DFT results

r2SCAN+U+rVV10 gives Mn$_{2}$P$_{4}$O$_{13}$ (C2/c, No. 15) a Bader partial charge averaged over Mn sites of 1.97 e, a Bader partial charge averaged over P sites of 3.90 e and a Bader partial charge averaged over O sites of -1.50 e.
r2SCAN predicts that YbB$_{2}$C (P4$_{2}$/mbc, No. 135) has a magnitude of the Yb spin magnetic moment with spin-orbit coupling of 0.28 Bohr magnetons.
r2SCAN gives Fe$_{4}$Hf$_{2}$ScGe$_{4}$ (Immm, No. 71) a Sc 3d projected DOS at the Fermi level (states/eV per Sc atom) of 0.52, a Hf 5d projected DOS at the Fermi level (states/eV per Hf atom) of 0.41, a Fe 3d projected DOS at the Fermi level (states/eV per Fe atom) of 0.69, a Ge 4s projected DOS at the Fermi level (states/eV per Ge atom) of 0.009 and a Ge 4p projected DOS at the Fermi level (states/eV per Ge atom) of 0.11.
r2SCAN predicts that AlGaPdRu (Pmmm, No. 47) has a Drude plasma energy ħΩ_p of 5.05 eV, an RMS Fermi velocity of 6.91 ×10⁵ m/s, a ρλ of 16.4 ×10⁻¹⁶ Ω m², a minimum plasma energy ħω_p of 4.89 eV, a maximum Drude plasma frequency of 5.23 eV and a ρ × λ (best axis) of 15.5 ×10⁻¹⁶ Ω m².
r2SCAN gives NiPd2Ga8 (C2/m) an ε″ (interband, 0.5 eV) of 100, an ε″ (interband, 0.75 eV) of 68, an ε″ (interband, 1 eV) of 56, an ε″ (interband, 1.25 eV) of 42, an ε″ (interband, 1.5 eV) of 36 and an ε″ (interband, 2 eV) of 26.
r2SCAN+rVV10 predicts that C$_{13}$H$_{11}$NO (P$\bar{1}$, No. 2) has a H–N nearest-neighbor distance of 1.02 Å, a C–H nearest-neighbor distance of 1.08 Å, a C–O nearest-neighbor distance of 1.23 Å and a d$_{NN}$(C–C) of 1.39 Å.
r2SCAN gives PtRu$_{3}$V$_{2}$ (I4$_{1}$/amd, No. 141) a lightness in the CIE L*a*b* color space of 85, an a* of 2, a b* of -1 and a CIE 1976 a,b chroma of 2.
r2SCAN+rVV10 predicts that Ag$_{2}$NaK$_{3}$Sb$_{2}$ (Pm, No. 6) has a computed E$_{g}$^dir (with SOC) of 1.51 eV.
r2SCAN predicts that Zr6IrIn2 (P-62m) has an ε″ (interband, 0.5 eV) of 64, an ε″ (interband, 0.75 eV) of 37, an ε″ (interband, 1 eV) of 28, an ε″ (interband, 1.25 eV) of 22, an ε″ (interband, 1.5 eV) of 22 and an ε″ (interband, 2 eV) of 19.
r2SCAN+rVV10 predicts that C$_{14}$H$_{24}$Si$_{2}$ (C2/m, No. 12) has a C–H nearest-neighbor distance of 1.08 Å, a d$_{NN}$(C–C) of 1.22 Å and a Si–C nearest-neighbor distance of 1.84 Å.
HSE06 predicts that RuSrO$_{3}$ (C222$_{1}$, No. 20) has a computed VBM–CBM gap of 0.70 eV. Experimentally, RuSrO3 (Pnma) has a band gap of 0 eV (a metal, no gap).
r2SCAN+rVV10 gives CsCeTiS4 (P21/m) a local magnetic moment on Ce of 0.97 Bohr magnetons.
r2SCAN predicts that Sc2Mg2AgAu2Zn (P-4m2) has an optical absorption per unit volume of a small spherical particle in water between 400 and 700 nm of 28 μm²/μm³ and an optical absorption per unit volume of a small spherical particle in water between 700 and 1350 nm of 4.7 μm²/μm³.
r2SCAN gives the 119Sn Mössbauer spectrum of Sn$_{3}$InPt$_{4}$Ca$_{2}$ (P$\bar{4}$m2, No. 115) a ⟨δ⟩ relative to CaSnO$_{3}$ or SnO$_{2}$ of 1.62 mm/s.
r2SCAN predicts that PtIrRh (P4/nmm, No. 129) has a Fermi-level density of states of 1.22 per eV per atom.
r2SCAN+rVV10 predicts that ZrHf$_{3}$Se$_{8}$ (R$\bar{3}$m, No. 166) has a m$_{e}$* (∥ ab) of 0.40 m0 and an electron effective mass along [001] of 0.92 m0.
r2SCAN gives ZnRh$_{3}$Y$_{2}$Si$_{4}$ (P$\bar{4}$m2, No. 115) a ρ × λ (worst axis) of 28.8 ×10⁻¹⁶ Ω m².
r2SCAN gives SnBaN$_{2}$ (I$\bar{4}$2d, No. 122) a m$_{h}$* (ab plane) of 2.3 m0 and an effective mass of holes in the c direction of 0.98 m0.
r2SCAN predicts that AlAuTa$_{2}$ (Pmmm, No. 47) has an average QTAIM atomic volume of Ta of 17.1 Å^3, an average QTAIM atomic volume of Au of 22.2 Å^3 and an average QTAIM atomic volume of Al of 11.1 Å^3.
r2SCAN+rVV10 gives CdAgCl$_{3}$ (C2/m, No. 12) a hole eff. mass (b direction) of 3.8 m0 and a hole effective mass m$_{h}$* at 7° from the (001) normal of 9.7 m0.
r2SCAN gives Ru$_{2}$VTi (P4/mmm, No. 123) an average QTAIM atomic volume of Ti of 8.8 Å^3, an average QTAIM atomic volume of V of 9.7 Å^3 and an average QTAIM atomic volume of Ru of 18.5 Å^3.
r2SCAN predicts that Ag5Bi (Cmmm) has a ρ × λ (worst axis) of 15.2 ×10⁻¹⁶ Ω m².
r2SCAN+rVV10 gives Pb$_{2}$KCl$_{5}$ (P2$_{1}$/c, No. 14) an average QTAIM atomic volume of K of 20.9 Å^3, an average QTAIM atomic volume of Pb of 23.0 Å^3 and an average QTAIM atomic volume of Cl of 29.7 Å^3.
r2SCAN gives YMgScS4 (Imma) a main component V$_{zz}$ of the EFG tensor at Y of 1.36 ×10²¹ V/m², an EFG asymmetry parameter η at the Y site of 0.25, a main component V$_{zz}$ of the EFG tensor at Mg of 0.11 ×10²¹ V/m², an EFG asymmetry parameter η at the Mg site of 0.30, a Mg quadrupolar coupling constant C$_{Q}$ (absolute value) of 0.527 MHz and a highest Mg NQR frequency of 0.155 MHz.
r2SCAN predicts that Au$_{4}$Y$_{3}$Si$_{4}$ (Immm, No. 71) has a C44 of 72.0 GPa, a C55 of 58.8 GPa and a C66 of 47.9 GPa.
r2SCAN predicts that Ba$_{2}$LiSi$_{3}$ (Fddd, No. 70) has a number of electrons in occupied 5p states per Ba atom of 6.0, a barium 5p band centre (filled states only, valence band top at zero) of -13.71 eV, a number of electrons in occupied 3p states per Si atom of 3.5 and a silicon 3p band centre (filled states only, valence band top at zero) of -2.29 eV.
r2SCAN predicts that Hf3ZrNi2 (Cmcm) has a width of the hyperbolic region of 0.00 eV and an average interband ε₂ between 800 and 2500 nm of 67.
r2SCAN gives AgPtY$_{2}$ (Pmc2$_{1}$, No. 26) an ε″ (interband, 0.5 eV) of 78, an ε″ (interband, 0.75 eV) of 55, an ε″ (interband, 1 eV) of 38, an ε″ (interband, 1.25 eV) of 26, an ε″ (interband, 1.5 eV) of 18 and an ε″ (interband, 2 eV) of 12.
r2SCAN+rVV10 gives K4P2S6 (P21/c) a shear modulus G of 10.0 GPa, an elastic modulus (E) of 25.2 GPa, a ν of 0.26, a crystallographic density D$_{x}$ of 2.11 g/cm^3, a K of 17.3 GPa and a universal anisotropy factor A$_{U}$ of 0.74.
r2SCAN+rVV10 predicts that the 121Sb Mössbauer spectrum of CeSbOS2 (P21/m) has an isomeric shift of Sb referred to InSb of -4.78 mm/s, a signed quadrupole coupling constant (QCC) of Sb of 10.13 mm/s, a main component V$_{zz}$ of the EFG tensor at Sb of -23.1 ×10²¹ V/m² and an EFG asymmetry parameter η at the Sb site of 0.37.
r2SCAN+rVV10 shifted to the HSE06 gap gives CmTeCl (P4/nmm, No. 129) a computed onset energy in excess of the band gap E$_{g}$ of 0.47 eV, a direct absorption onset at α = 10 μm⁻¹ of 2.30 eV, an α$_{dir}$(589 nm) of 3.1 per μm and an ideal PCE at 0.5 μm absorber thickness (direct transitions only) of 16.7 %.
r2SCAN predicts that Zn$_{3}$AuCa$_{4}$ (Pmm2, No. 25) has an ε″ (interband, 0.5 eV) of 67, an ε″ (interband, 0.75 eV) of 40, an ε″ (interband, 1 eV) of 22, an ε″ (interband, 1.25 eV) of 18, an ε″ (interband, 1.5 eV) of 14 and an ε″ (interband, 2 eV) of 6.5.